Computed values

1. NS (space group P2<sub>1</sub>/c), pressure: 3 GPa: HSE06+D3 cell volume per atom 15.1 Å^3/atom
2. Ti<sub>2</sub>MoNi (space group P4/mmm): PBEsol cell volume per atom 14.2 Å^3/atom
3. antiperovskite Co<sub>3</sub>ZnC: PBEsol cell volume per atom 10.0 Å^3/atom
4. ordered CsNa<sub>1.5</sub>Li<sub>0.5</sub>As (space group Pm): WC cell volume per atom 31.4 Å^3/atom
5. HfTiMoPd (space group P4mm): TM cell volume per atom 16.7 Å^3/atom
6. SrPbSSe (space group P4/mmm): vdW-DF cell volume per atom 30.8 Å^3/atom
7. NaAlTe<sub>2</sub> (space group P-4m2): PBEsol cell volume per atom 33.8 Å^3/atom
8. KH2I (space group Pmmn): optB88-vdW cell volume per atom 28.0 Å^3/atom
9. B1 GaN: PBEsol cell volume per atom 9.4 Å^3/atom; vs expt.: GaN (P63mc): volume = 11.52 Å³/atom (diffraction)
10. NaYO2 (space group P63/mmc), +1% uniaxial strain along [11-20]: BLYP cell volume per atom 14.9 Å^3/atom; vs expt.: unstrained NaYO2 (C2/c): volume = 13.62 Å³/atom (diffraction)
11. TiW2MoSi8 (space group Cmmm): HISS cell volume per atom 13.3 Å^3/atom
12. Rb<sub>2</sub>SiCl<sub>6</sub> (space group Fm-3m): MS2 cell volume per atom 27.2 Å^3/atom